compound  space group  method  volume [Å³ per atom]  experimental value
SrZrF6  No. 67  r2SCAN+rVV10  13.6  -
Sr2CuWO6  I4/m  r2SCAN+U  12.4  volume = 12.40 Å³/atom (diffraction)
In3TeSe3  No. 12  r2SCAN+rVV10  28.0  -
AgCuHgSnS4  No. 82  HSE06  23.2  -
La4TaN5  I4/m  r2SCAN  16.4  -
spinel ZnGa2O4  No. 227  r2SCAN  10.3  -
SiSe  Cmcm  B3LYP  42.3  -
SrV2(PO4)2F2  No. 1  r2SCAN+U  12.2  -
Mg2CdS3  Cmc21  r2SCAN  23.5  -
CsCl-type ScZn  -  PBEsol  18.0  volume = 18.80 Å³/atom (diffraction)
CrB-type TaB  -  r2SCAN  11.2  volume = 11.21 Å³/atom (diffraction)
Hg3F2  No. 43  r2SCAN+D4  20.3  -
Si3As4  No. 215  r2SCAN  21.6  -
Er2Ni3B6  Cmmm  r2SCAN  10.2  volume = 10.46 Å³/atom (diffraction)
CuGePSe  R3m  r2SCAN  20.3  -
Co3Ni7  No. 12  r2SCAN  10.6  -